Formula & Symmetry & Case & measured & Method & Remark & Result \\
\hline
Sc$_{4}$N$_{3}$ & No. 221 & - & - & PBEsol & - & density of states within about 0.2 eV of the Fermi energy 0.483 states/eV per atom; polycrystalline shear modulus in the Voigt-Reuss-Hill approximation 131.9 GPa; polycrystalline Young's modulus (Hill) 316.2 GPa; elastic modulus C$_{11}$ 358.2 GPa; elastic modulus C$_{12}$ 82.84 GPa; elastic modulus C$_{44}$ 128.3 GPa \\
rutile VO$_{2}$ & No. 136 & - & - & r2SCAN & doubtful & lowest Γ-point phonon frequency excluding acoustic modes (imaginary reported as negative) -293.2 cm⁻¹ \\
ordered Mg$_{0.5}$Zn$_{0.5}$Te & No. 115 & under biaxial strain of +1.5% in the (100) plane & - & DD-RSH-CAM & - & calculated lowest direct bandgap 2.586 eV \\
Pb$_{3}$Cd$_{2}$S$_{2}$Se$_{3}$ & No. 160 & - & - & LDA & without LO-TO splitting & ω$_{max}$(Γ) 228 cm⁻¹ \\
VPd & No. 51 & - & - & rev-vdW-DF2 & - & atomic volume 14.0 Å³ per atom \\
Sc2InAlN4 & R3m & - & - & PBEsol & - & lowest Γ-point phonon frequency excluding acoustic modes (imaginary reported as negative) 112.0 cm⁻¹; relative permittivity ε$_{r}$ (electronic contribution, averaged over directions) 9.006; direction-averaged n(0) 3.001 \\
L12 TaRh$_{3}$ & - & uniaxially strained by -1.2% along [001] & unstrained TaRh3 (Pm-3m): volume 14.38 Å³/atom (diffraction) & PET-OMAD-S (machine-learned potential) & - & atomic volume 14.1 Å³ per atom \\
In4AlN2P3 & R3m & - & - & SevenNet-l3i5 (machine-learned potential) & without LO-TO splitting & ω$_{max}$(Γ) 633 cm⁻¹ \\
chalcostibite CuSbS$_{2}$ & - & uniaxially strained by +3% along [100] & unstrained CuSbS2 (Pnma): thermal conductivity 1.5 W/(m K) (300 K) & PBEsol & - & lowest Γ-point phonon frequency excluding acoustic modes (imaginary reported as negative) 33.23 cm⁻¹; direction-averaged lattice contribution to the thermal conductivity at 300 K 2.947 W/(m·K); direction-averaged lattice contribution to the thermal conductivity at 300 K with every element isotopically pure 2.958 W/(m·K) \\
BeZn3S3Te & P3m1 & - & - & r2SCAN & - & lowest Γ-point phonon frequency excluding acoustic modes (imaginary reported as negative) 41.93 cm⁻¹ \\
2H-AgInO2 & P63/mmc & - & AgInO2 (3-layer polytype, R-3m): smallest direct gap 3.0 eV (powder, diffuse reflectance) & HSE06 & - & calculated lowest direct bandgap 2.538 eV \\
Ta$_{2}$MoRh & No. 123 & - & - & optB88-vdW & doubtful: it includes the strain energy of another functional's geometry & formation energy -0.33 eV per atom \\